Simulation summary

| Compound | Space group | Method | Remark | E_form [eV/atom] | experiment |
|---|---|---|---|---|---|
| WMoSi4C6 | P3m1, No. 156 | LAK | doubtful: it includes the strain energy of another functional's geometry | 0.11 | - |
| SnSi2CGe2 | I-4m2, No. 119 | MS-B86bl | - | 0.44 | - |
| AlLaRu2Ge2 | P4mm, No. 99 | PBEsol | - | -0.46 | - |
| WVSiGe | Pmm2, No. 25 | LDA | doubtful: it includes the strain energy of another functional's geometry | -0.09 | - |
| Ba2LuTaO6 | Fm-3m | LDA | - | -3.60 | - |
| Zr4SnC2Se | P-6m2, No. 187 | TPSS | - | -1.15 | - |
| PdGe | P4/nmm | r2SCAN | doubtful: it includes the strain energy of another functional's geometry | -0.35 | - |
| MnTe2 | P-3m1, No. 164 | LDA | doubtful | -0.12 | MnTe2 (Pa-3): formation enthalpy -124.7 kJ/mol (powder, 298 K, EMF with liquid electrolyte) |